Computed values

We ran MACE-MPA-0 (machine-learned potential) on tetragonal MnFeNi₄Ga₂ (No. 123) and found that its lowest optical phonon at the zone centre (negative if imaginary) is 138.2 cm⁻¹.
We ran PET-OMat-S (machine-learned potential) on monoclinic Pd₂In (No. 12) (remark: without LO-TO splitting) and found that its top optical phonon is 184 cm⁻¹.
We ran SevenNet-l3i5 (machine-learned potential) on TiRh7 (Fm-3m) (+2% biaxial strain in the (110) plane, other dimensions held) and found that its energy relative to the unstrained cell is 18.90 meV/atom and its mean in-plane stress, positive in tension is 9.982 GPa.
When monoclinic digallium pentatelluride (Ga₂Te₅) (No. 15) is calculated with rVV10, the volume is 33 Å³ per atom.
We ran DFT (r2SCAN) on hexagonal V₃AlN₂ (No. 194) and found that its density of states within about 0.4 eV of the Fermi level is 0.837 states/eV per atom, its shear modulus (Hill average) is 136.6 GPa, its Young's modulus (Hill average) is 340.5 GPa, its elastic constant C11 is 399.9 GPa, its elastic constant C12 is 137.2 GPa and its elastic constant C13 is 132.0 GPa.
When hexagonal NaBaAs (No. 189) is calculated with SevenNet-0 (machine-learned potential), the elastic constant C44 is 14.68 GPa, the Poisson's ratio (Hill average) is 0.306, the longitudinal speed of sound in a polycrystal is 3.125 km/s, the transverse speed of sound in a polycrystal is 1.652 km/s and the elastic Debye temperature is 174.8 K.
We ran PET-OMAD-S (machine-learned potential) on trigonal Au₂In₂Sn (No. 164) and found that its volume is 23 Å³ per atom.
When C2H6IP (Pbca) is calculated with r2SCAN+D3(BJ), the mean electron mass is 1.61 electron masses.
When Y5AuIn4 (P4/mmm) is calculated with BLYP (remark: doubtful: it includes the strain energy of another functional's geometry), the energy of formation is -0.5 eV per atom.
We ran DFT-PBEsol on tetragonal FePt₃ (No. 139) (+0.75% biaxial strain in the (001) plane) and found that its density of states within about 0.2 eV of the Fermi level is 1.098 states/eV per atom, its mean Fermi velocity is 2.746 10⁵ m/s, its spin polarisation near the Fermi level is -5.15 %, its largest spin moment on one atom is 3.087 μB, its orbital moment of the most magnetic element is 0.091 μB and its energy relative to the unstrained cell is 1.425 meV/atom. In the lab, unstrained FePt3 (Pm-3m) shows an ordered moment of 3.3 μB (for Fe, neutron diffraction).
When La4MnPdN4 (Cmmm) is calculated with DFT (r2SCAN), the net moment is 0.4 μB per atom.
We ran hybrid DFT (HSE06) on cubic Rb₂MgCdF₆ (No. 225) (+2% biaxial strain in the (001) plane, other dimensions held) (remark: doubtful: two programs disagree under PBEsol) and found that its hole mass (harmonic mean over directions) is 8.744 m_e.
We ran DFT-PBEsol on rhombohedral AuScO₂ (No. 166) (on the lattice of AgScO2) and found that its mean electron mass is 0.59 electron masses.
We ran revTPSS on orthorhombic InAl₃As₃P (No. 38) and found that its median energy of the optical transitions is 4.342 eV.
We ran PET-OMat-S (machine-learned potential) on orthorhombic ZnHg₃S₂Se₂ (No. 42) and found that its shear modulus (Hill average) is 17.91 GPa, its Young's modulus (Hill average) is 47.83 GPa, its Poisson's ratio (Hill average) is 0.336, its longitudinal speed of sound in a polycrystal is 3.248 km/s, its transverse speed of sound in a polycrystal is 1.616 km/s and its elastic Debye temperature is 180.2 K.
When cubic CuAlF₄ (No. 215) (at 6 GPa) is calculated with DFT-PBEsol (remark: doubtful), the static permittivity is 18.